compound; symmetry; system; functional; remark; result; lab value
ordered Sn0.5Ge0.25Si0.25; R3m; at 1 GPa; PET-OMAD-S (machine-learned potential); without LO-TO splitting; highest optical phonon frequency at Γ 362 cm⁻¹; -
ScTi3C4; Cmmm; +3% biaxial strain in the (010) plane; DFT (PBE); -; atomic volume 11.3 Å3/atom; -
1T-hafnium diselenide; -; -1.5% strain along the [11-20] axis, no transverse cell relaxation; PET-OMat-S+D3(BJ) (machine-learned potential); without LO-TO splitting; highest optical phonon frequency at Γ 224 cm⁻¹; -
ordered Cd0.25Zn0.75Se0.25Te0.75; P3m1; at 4.5 GPa; r2SCAN meta-GGA; without LO-TO splitting; highest optical phonon frequency at Γ 220 cm⁻¹; -
ordered WSe1.5S0.5; -; nanosheet, in-plane εxx = εyy = +1.2%; DFT (PBE); doubtful; electron affinity χ 3.67 eV; -
Sc3GaN; Pm-3m; -; DFT (PBEsol); -; bulk modulus 120 GPa; -
ordered Ge0.5Sn0.5SSe; -; nanosheet, +2.4% uniaxial strain along the shortest lattice vector, other dimensions fixed; HSEsol; -; calculated smallest direct gap 1.374 eV; -
ZrMoN2; R-3m; +1.5% strain applied along the [1-100] axis; DFT (PBE); -; "D(E) averaged from about 0.2 eV below to about 0.2 eV above EF 0.562 states/eV per atom; mean carrier speed at the Fermi energy 4.468 10⁵ m/s; E_strain 1.885 meV/atom; uniaxial stress (tension positive) 3.463 GPa"; -
NbW3Se6Te2; Pm; +1.6% strain applied along the [010] axis; WC; doubtful; D(E) averaged from about 0.4 eV below to about 0.4 eV above EF 0.274 states/eV per atom; -
FeCoPtNi; Pmmm; -; DFT (PBE); -; "D(E) averaged from about 0.2 eV below to about 0.2 eV above EF 0.675 states/eV per atom; spin polarization around the Fermi energy -40.81 %; largest atomic spin magnetic moment 2.839 μ_B"; -
ordered Sn0.5Ge0.5; F222; -1.2% biaxial strain parallel to (100); PET-MAD-S 1.6 (machine-learned potential); -; atomic volume 22.9 Å3/atom; -
ThTc2Si2; I4/mmm; (001)-plane biaxial strain: +1.6%, cell clamped out of plane; r2SCAN meta-GGA; doubtful; E_strain 9.480 meV/atom; -
ZrNi3; Pm-3m; cell parameters taken from TiNi3; DFT (PBEsol); -; magnetization M 0.00 μ_B/atom; -
Ga; Fm-3m; -; r2SCAN meta-GGA; -; atomic volume 17.8 Å3/atom; Ga (Cmcm): volume = 18.63 Å³/atom (220 K, diffraction)
ordered Ti1.5Zr0.5NbN3; P3m1; at 8 GPa; WC; -; D(E) averaged from about 0.4 eV below to about 0.4 eV above EF 0.414 states/eV per atom; -
ordered Sn0.5Ge0.5TiO4; Pmmm; -; DFT (PBEsol); -; "lattice parameter along the a axis 2.983 Å; b-axis length 6.526 Å; c-axis length 6.536 Å; mass density 5.418 g/cc; mean nearest-neighbour (NN) spacing 1.946 Å; minimum first-shell coordination distance d_min of Ge 1.911 Å"; -